Simulation summary

Calculations on D022 niobium trialuminide (space group I4/mmm, No. 139) with DFT (r2SCAN) yield a lattice constant a of 3.834 Å, a lattice constant c of 8.579 Å, a density of 4.578 g/cm³, a mean distance to the nearest neighbour of 2.711 Å and a mean distance from Nb to its 12 nearest neighbours of 2.821 Å. In experiments on NbAl3 (I4/mmm), a = 3.845, c = 8.601 Å (diffraction). In experiments on NbAl3 (DO22, I4/mmm), the density is 4.5 g/cm³ (approximate).
With DFT (r2SCAN), we obtain for Hf3MoGa2 (space group P2/m, No. 10) a lattice constant a of 4.504 Å, a lattice constant b of 3.551 Å, a lattice constant c of 7.152 Å, a density of 11.79 g/cm³, a mean distance to the nearest neighbour of 2.822 Å and a mean distance from Hf to its 14 nearest neighbours of 3.062 Å.
With DFT (r2SCAN), we obtain for Al5NP4 (space group I-4, No. 82) a lattice constant a of 8.273 Å, a lattice constant c of 5.245 Å, a density of 2.524 g/cm³ and a mean distance to the nearest neighbour of 2.146 Å.
Calculations on KCdSb (space group P4/nmm, No. 129) with DFT (PBEsol) yield a lattice constant a of 4.766 Å, a lattice constant c of 8.222 Å, a density of 4.860 g/cm³ and a mean distance to the nearest neighbour of 3.145 Å. In experiments on KCdSb (P4/nmm), a = 4.778, c = 8.277 Å (tetragonal, powder XRD).
Calculations on ordered BeZnTe0.5S1.5 (space group Cm, No. 8) with DFT (r2SCAN) yield a lattice constant a of 12.32 Å, a lattice constant b of 3.773 Å, a lattice constant c of 6.562 Å, a density of 4.110 g/cm³, a mean distance to the nearest neighbour of 2.208 Å and a β of the conventional cell of 99.25 °.
Calculations on ordered Si0.5Ge0.5 (space group P-4m2, No. 115) with DFT (r2SCAN) yield a lattice constant a of 3.926 Å, a lattice constant c of 11.07 Å, a density of 3.920 g/cm³, a mean distance to the nearest neighbour of 2.389 Å, a shortest distance from Ge to its first shell of neighbours of 2.401 Å and a longest distance from Ge to its first shell of neighbours of 2.435 Å.
With DFT (r2SCAN), we obtain for Y3LuB4 (space group Cm) (-0.8% biaxial strain in the (001) plane) a lattice constant a of 7.009 Å, a lattice constant b of 6.315 Å, a lattice constant c of 6.668 Å, a density of 5.654 g/cm³, a mean distance to the nearest neighbour of 2.144 Å and a shortest distance from Y to its first shell of neighbours of 2.612 Å.
With hybrid DFT (HSE06), we obtain for ordered Ba1.5Sr0.5Ag2Se3 (space group Cm, No. 8) a lattice constant a of 16.27 Å, a lattice constant b of 4.396 Å, a lattice constant c of 12.96 Å, a density of 5.949 g/cm³, a mean distance to the nearest neighbour of 2.870 Å and a β of the conventional cell of 122.2 °.
With DFT (r2SCAN), we obtain for gallium antimonate (space group P21/c, No. 14) a lattice constant a of 5.514 Å, a lattice constant b of 4.626 Å, a lattice constant c of 5.552 Å, a density of 6.536 g/cm³, a mean distance to the nearest neighbour of 1.967 Å and a β of the conventional cell of 113.6 °. Experimentally, GaSbO4 (tetragonal, P42/mnm) has a density of 6.57 g/cm³.
With hybrid DFT (HSE06), we obtain for ordered Cd0.25Zn0.75S0.5Te0.5 (space group Pm, No. 6) a lattice constant a of 7.219 Å, a lattice constant b of 4.174 Å, a lattice constant c of 7.251 Å, a density of 5.067 g/cm³, a mean distance to the nearest neighbour of 2.447 Å and a β of the conventional cell of 109.7 °.
With DFT (r2SCAN), we obtain for HfSiC2 (space group P63mc, No. 186) a lattice constant a of 3.360 Å, a lattice constant c of 10.73 Å, a density of 7.303 g/cm³ and a mean distance to the nearest neighbour of 1.946 Å.
Calculations on AgP2 (space group P21/c) with DFT (r2SCAN) yield a lattice constant a of 6.212 Å, a lattice constant b of 5.085 Å, a lattice constant c of 7.843 Å, a density of 4.960 g/cm³, a mean distance to the nearest neighbour of 2.298 Å and a β of the conventional cell of 113.4 °. Measurements on AgP2 (P21/c) find a = 6.217, b = 5.059, c = 7.806 Å (on the paper's own axes) and a density of 5.01 g/cm³.
Calculations on ordered LaIn0.5Ga0.5 (space group Fm-3m, No. 225) with DFT (r2SCAN) yield a lattice constant a of 7.742 Å, a density of 6.619 g/cm³ and a mean distance to the nearest neighbour of 3.352 Å.
Calculations on alpha-GeTe (space group R3m) with DFT (r2SCAN) yield a lattice constant a of 4.187 Å, a lattice constant c of 11.06 Å, a density of 5.941 g/cm³, a mean distance to the nearest neighbour of 2.814 Å, a shortest distance from Te to its first shell of neighbours of 2.814 Å and a longest distance from Te to its first shell of neighbours of 3.299 Å. When it is measured, a = 4.162, c = 10.672 Å (polycrystal, 295 K, XRD) and the density is 6.2 g/cm³ (rhombohedral, low-temperature, experimental density).
Calculations on Pb3CdS2Se2 (space group R3m, No. 160) with DFT (PBEsol) yield a lattice constant a of 4.158 Å, a lattice constant c of 40.69 Å, a density of 7.816 g/cm³ and a mean distance to the nearest neighbour of 2.905 Å.
Calculations on sodium aurate (space group C2/m, No. 12) with hybrid DFT (HSE06) yield a lattice constant a of 6.678 Å, a lattice constant b of 3.003 Å, a lattice constant c of 6.193 Å, a density of 7.680 g/cm³, a mean distance to the nearest neighbour of 2.109 Å and a β of the conventional cell of 118.7 °.
With DFT (r2SCAN), we obtain for tungsten digermanide (space group I4/mmm, No. 139) a lattice constant a of 3.324 Å, a lattice constant c of 8.181 Å, a density of 12.09 g/cm³ and a mean distance to the nearest neighbour of 2.671 Å. In experiments on it, a = 3.32, c = 8.192 Å (β, MoSi2 type, synthesised at high pressure) and the density is 12.1 g/cm³ (MoSi2 type, X-ray density, Ge-rich limit of homogeneity range, X-ray powder diffraction).
With DFT (r2SCAN), we obtain for MgZn2P2 (space group P-3m1, No. 164) a lattice constant a of 3.920 Å, a lattice constant c of 6.488 Å, a density of 4.174 g/cm³ and a mean distance to the nearest neighbour of 2.473 Å.
With DFT (r2SCAN), we obtain for Cs2PbBrI3 (space group Immm) a lattice constant a of 5.934 Å, a lattice constant b of 6.259 Å, a lattice constant c of 19.47 Å, a density of 4.287 g/cm³, a mean distance to the nearest neighbour of 3.311 Å and a mean distance from Cs to its 9 nearest neighbours of 4.162 Å.
Calculations on YPdHgGe2 (space group F222, No. 22) with DFT (r2SCAN) yield a lattice constant a of 5.960 Å, a lattice constant b of 5.991 Å, a lattice constant c of 11.05 Å, a density of 9.110 g/cm³, a mean distance to the nearest neighbour of 2.653 Å and a mean distance from Hg to its 8 nearest neighbours of 2.808 Å.
With DFT (r2SCAN), we obtain for ordered Mg0.8Zn0.2O (space group R-3m, No. 166) (+1.6% biaxial strain in the (0001) plane) a lattice constant a of 3.027 Å, a lattice constant c of 36.20 Å, a density of 4.207 g/cm³, a mean distance to the nearest neighbour of 2.118 Å, a shortest distance from Mg to its first shell of neighbours of 2.106 Å and a longest distance from Mg to its first shell of neighbours of 2.122 Å.
Calculations on KLi2SbSe3S (space group Cm, No. 8) with DFT (PBEsol) yield a lattice constant a of 8.617 Å, a lattice constant b of 9.819 Å, a lattice constant c of 6.460 Å, a density of 3.575 g/cm³, a mean distance to the nearest neighbour of 2.544 Å and a β of the conventional cell of 131.1 °.
With DFT (r2SCAN), we obtain for ordered HgS0.25Se0.25Te0.5 (space group I-42m, No. 121) (+1.2% uniaxial strain along [110]) a lattice constant a of 6.369 Å, a lattice constant c of 12.47 Å, a density of 7.676 g/cm³, a mean distance to the nearest neighbour of 2.673 Å, a shortest distance from Hg to its first shell of neighbours of 2.606 Å and a longest distance from Hg to its first shell of neighbours of 2.818 Å.
Calculations on RbLiCd3O4 (space group Cm, No. 8) (-0.5% uniaxial strain along [010]) with hybrid DFT (HSE06) yield a lattice constant a of 12.03 Å, a lattice constant b of 3.663 Å, a lattice constant c of 8.727 Å, a density of 5.846 g/cm³, a mean distance to the nearest neighbour of 2.179 Å and a shortest distance from Li to its first shell of neighbours of 1.975 Å.